Al3Cu in C2/m, no. 12, uniaxially strained by +2.4% along [100], zero transverse strain | LDA | near-Fermi-level density of states (DOS, window half-width ≈ 0.2 eV): 0.357 states/eV per atom
C4HfZr3 in Pm-3m, no. 221 | GGA-PBEsol | near-Fermi-level density of states (DOS, window half-width ≈ 0.2 eV): 0.145 states/eV per atom
AgNbO3 in Pm-3m | GW (G0W0 from LDA) | calculated direct band gap: 2.915 eV [lab value: AgNbO3 (Pbcm): band gap = 2.8 eV (polycrystal, UV-vis absorption)]
Al4As5Ga in Imm2, no. 44, +1% [001] uniaxial strain | LDA | a: 3.978 Å | b-axis lattice constant: 19.87 Å | cell length c: 5.690 Å | density ρ: 4.077 g/cc | average distance from each atom to its closest neighbor: 2.443 Å | minimum first-shell coordination distance d_min of Al: 2.446 Å
gamma-MgH2 in Pbcn, started as Pca21 | PET-OMAD-S (machine-learned potential) | formation enthalpy: -0.21 eV/atom [lab value: MgH2 (rutile, P42/mnm): formation enthalpy = -75 kJ/mol]
dhcp Al | MACE-MPA-0 (machine-learned potential) | volume per atom: 16.5 Å3/atom [lab value: Al (Fm-3m): volume = 16.60 Å³/atom (diffraction)]
wurtzite AlSb, strained +4.5% in shear between [1-100] and [0001] | GW (G0W0 from PBE) | calculated direct band gap: 1.534 eV [lab value: unstrained AlSb (zincblende, F-43m): smallest direct gap = 2.2 eV (300 K)]
Al3GaN4 in Cm, no. 8, Cm-ordered, unlike-pair fraction 46% | SevenNet-0 (machine-learned potential) | energy relative to the Pm ordering: -0.207 meV atom⁻¹
Al2BiLaO6 in R32, no. 155 | GGA-PBE | hole conductivity effective mass (directional harmonic mean): 1.778 m_0
CdHg3S3Se3Zn2 in P31m, no. 157 | r²SCAN | hole conductivity effective mass (directional harmonic mean): 0.177 m_0
Al4P3Sb in R3m, no. 160, -2% [0001] uniaxial strain | GGA-PBE (remark: doubtful: the gap is so narrow that the bands may be inverted) | hole conductivity effective mass (directional harmonic mean): 0.283 m_0
WTaO4 in I-4m2, at 12 GPa, started as I-4m2 | GGA-PBE | near-Fermi-level density of states (DOS, window half-width ≈ 0.2 eV): 0.207 states/eV per atom
S8Se2Sn5 in P-3m1, no. 164 | PBE+D3(BJ) | hole conductivity effective mass (directional harmonic mean): 0.454 m_0
HgSSeZn in R3m, no. 160 | GGA-PBEsol | a: 4.072 Å | cell length c: 19.95 Å | density ρ: 6.555 g/cc | average distance from each atom to its closest neighbor: 2.405 Å | minimum first-shell coordination distance d_min of Se: 2.472 Å | longest center-to-vertex distance in the Se coordination polyhedron: 2.631 Å
6H-SiC in P63mc, started as P63mc (form 2) | GGA-PBEsol | volume per atom: 10.3 Å3/atom [lab value: volume = 10.36 Å³/atom (6-layer polytype, diffraction)]
AgAu4Pd in P-6m2, no. 187, under 9 GPa pressure | GGA-PBEsol | a: 4.539 Å | cell length c: 5.438 Å | density ρ: 17.15 g/cc | average distance from each atom to its closest neighbor: 2.649 Å | minimum first-shell coordination distance d_min of Pd: 2.621 Å | longest center-to-vertex distance in the Pd coordination polyhedron: 2.950 Å
AuGd2Sb4 in P-4m2, no. 115 | SevenNet-0 (machine-learned potential) | volume per atom: 27.2 Å3/atom
HfZrTi2O8 in C222, +0.8% uniaxial strain along [001] | MACE-MPA-0 (machine-learned potential) | strain energy: 0.393 meV atom⁻¹ | σ (uniaxial, tension positive): 1.186 GPa
NbSi4Ta3 in Pmmm, no. 47, under 10 GPa pressure | r²SCAN | longest center-to-vertex distance in the Ta coordination polyhedron: 3.092 Å | volume change: -5.145 %
MnNiP in P-62m, no. 189 | GGA-PBE | volume per atom: 11.4 Å3/atom
Pb2Se3Sn in Cmcm, no. 63 | PET-OMAD-S (machine-learned potential) | energy relative to the P2/m ordering: -0.628 meV atom⁻¹
GeTaP2Cl in Ima2 | PET-OMAD-S (machine-learned potential) | formation enthalpy: -0.18 eV/atom
GaAlNP in Pmm2 | GGA-PBE | volume per atom: 15.5 Å3/atom
TaNb2P3 in Cmmm | MACE-MPA-0 (machine-learned potential) | G_H: 91.04 GPa | E_VRH: 237.8 GPa